DFT results

DFT-HSE06 gives CaY2O4 in Fd-3m a theoretical direct band gap of 5.92 eV.
r2SCAN+rVV10 predicts that BaGa2Ge2O8 in P21/c, no. 14 has a volume per atom of 15 Å^3/atom. When it is measured, the volume is 15.61 Å³/atom (diffraction).
DFT-HSE06 predicts that Cs2HfCl6 in Fm-3m has a theoretical band-gap energy of 5.5 eV. Experimentally, it has an optical gap of 5.6 eV (powder, photoluminescence excitation maximum of the intrinsic 375 nm emission).
DFT-r2SCAN gives CeNiIn2 in Cmcm, no. 63 a max. atomic moment of 0.98 μ_B and an absolute value of the spin polarization at EF of 0.0 %.
DFT-HSE06 gives TlLu6Sc5O18 in P21/c a D_calc of 8.01 g/cm³ and a formation energy ΔEcp relative to the most competing phases of 69 meV/atom.
r2SCAN+rVV10 gives K4HgP2 in R-3m, no. 166 a volume per atom of 35 Å^3/atom. When it is measured, the volume is 35.78 Å³/atom (diffraction).
DFT-r2SCAN gives MnFe3VO8 in Cm, no. 8 an E_form of -1.9 eV atom⁻¹.
r2SCAN+U+rVV10 gives Cs2AuCrCl6 in Fm-3m an E_form of -1.5 eV atom⁻¹.